Computed values

Lu3Mn3Ga2Si (P-6), -1% biaxial strain in the (0001) plane
functional: DFT-PBEsol
near-Fermi-level density of states (DOS, window half-width ≈ 0.2 eV): 0.902 states/eV per atom
spin polarisation near the Fermi level: -40.87 %
maximum atom-resolved spin moment: 2.516 μ_B
energy difference ΔE with respect to the unstrained lattice: 1.298 meV per atom
average in-plane stress (tensile positive): -1.173 GPa

GeSi2N4 (Imma), -0.8% biaxial strain in the (001) plane
functional: HSE06@PBE
theoretical smallest valence-to-conduction band gap at the same k-point: 3.071 eV

Na2KPS4 (I-42m)
functional: DFT-PBE
mass density: 1.966 g/cm³
mean nearest-neighbor separation: 2.411 Å
a-axis length: 7.081 Å
lattice parameter c: 8.232 Å
average distance from the Na site to its 4 nearest neighbors: 2.776 Å

Hf-Zr compound HfZr (P-6m2), -3% biaxial strain in the (0001) plane
functional: DFT-r2SCAN
average volume per atom: 22.0 Å³/atom

Tl (P63/mmc)
functional: DFT-PBEsol
elastic modulus C13: 29.41 GPa
elastic modulus C33: 64.44 GPa
elastic modulus C44: 9.87 GPa
isotropic Poisson ratio (VRH): 0.419
lab value: C13 = 29 GPa (single crystal, 300 K, ultrasonic pulse-echo), C33 = 52.8 GPa (hexagonal, single crystal, 298 K, adiabatic), C44 = 7.2 GPa (α-Tl, hcp), Poisson's ratio = 0.45 (α-Tl, hcp)

W3Mo5N8 (P-3m1)
functional: DFT-r2SCAN
remark: doubtful: the cells may differ in a second way, such as a distortion that only some of them made, so their differences needn't come from the stated change
average volume per atom: 10.0 Å³/atom

Sc2InAl2N5 (scandium indium aluminum nitride) (Immm), at 1.5 GPa
functional: DFT-PBEsol
theoretical E_gap: 1.32 eV

Zn4SeTe3 (R3m), -0.75% uniaxial strain along [0001]
functional: DFT-PBE
mean transverse normal strain: 0.173 %

Al2GaNP2 (I-4m2), on the lattice of InAl2NP2
functional: PW91
theoretical E_gap: 0.31 eV

Fe-Pt-Pd compound FePtPd2 (Fm-3m)
functional: PET-OMat-S (machine-learned potential)
average volume per atom: 15.0 Å³/atom

anatase-type zirconia (I4_1/amd)
functional: DFT (LDA)
lowest optical phonon frequency at Γ (imaginary shown as negative): 117.8 1/cm

K2LiMn3F12 (potassium lithium manganese fluoride) (C2/m)
functional: PBE+U
magnetic moment per atom: 0.22 μ_B/atom

double perovskite strontium copper tellurate, +2.4% biaxial strain in the (001) plane
functional: DFT-PBEsol
average volume per atom: 12.6 Å³/atom
lab value: unstrained Sr2CuTeO6 (I4/m): volume = 12.49 Å³/atom (diffraction)

ScBi2FeO6 (scandium bismuth iron oxide) (R3), +3% biaxial strain in the (0001) plane
functional: DFT-PBEsol
a-axis length: 5.813 Å
lattice parameter c: 13.76 Å
mass density: 7.608 g/cm³
mean nearest-neighbor separation: 2.075 Å
minimum distance from Bi to its nearest neighbors: 2.257 Å
d_max from Bi to its first coordination shell: 2.581 Å

Fe2PtNi (Pmmm)
functional: DFT-PBE
near-Fermi-level density of states (DOS, window half-width ≈ 0.2 eV): 0.644 states/eV per atom
spin polarisation near the Fermi level: -48.71 %
maximum atom-resolved spin moment: 2.764 μ_B

glaserite-type K3NaSe2O8 (P-3m1), +3% uniaxial strain along [1-100]
functional: DFT-r2SCAN
electron effective mass m*: 0.56 m_0

Ta2O5 (Cmmm), -0.8% uniaxial strain along [100]
functional: DFT-PBEsol
theoretical E_gap: 2.14 eV
lab value: unstrained Ta2O5 (Amm2): band gap = 4.0 eV (powder, diffuse reflectance)

V2MoRu (Fm-3m), at 1.5 GPa
functional: DFT-r2SCAN
average volume per atom: 13.7 Å³/atom

CaPbTi2O6 (I4mm)
functional: DFT-PBE
remark: doubtful
electron effective mass m*: 0.92 m_0

Zn2SeTe (P3m1), +3% uniaxial strain along [0001], other dimensions held
functional: Stillinger-Weber (force field)
lowest optical phonon frequency at Γ (imaginary shown as negative): 75.52 1/cm

Mn-Fe-Pt-Ni compound MnFePt3Ni3 (P-4m2)
functional: DFT-r2SCAN
theoretical E_gap: 0.00 eV

rhombohedral perovskite potassium niobate
functional: DFT-PBE
average volume per atom: 13.4 Å³/atom
lab value: KNbO3 (P4mm): volume = 12.98 Å³/atom (diffraction)

jimboite (Mn3B2O6)
functional: PBE+U
maximum atom-resolved spin moment: 4.640 μ_B

Li2TaVO6 (lithium tantalum vanadium oxide) (R3), +3% uniaxial strain along [0001], other dimensions held
functional: DFT-PBE
remark: doubtful
electron effective mass m*: 2.52 m_0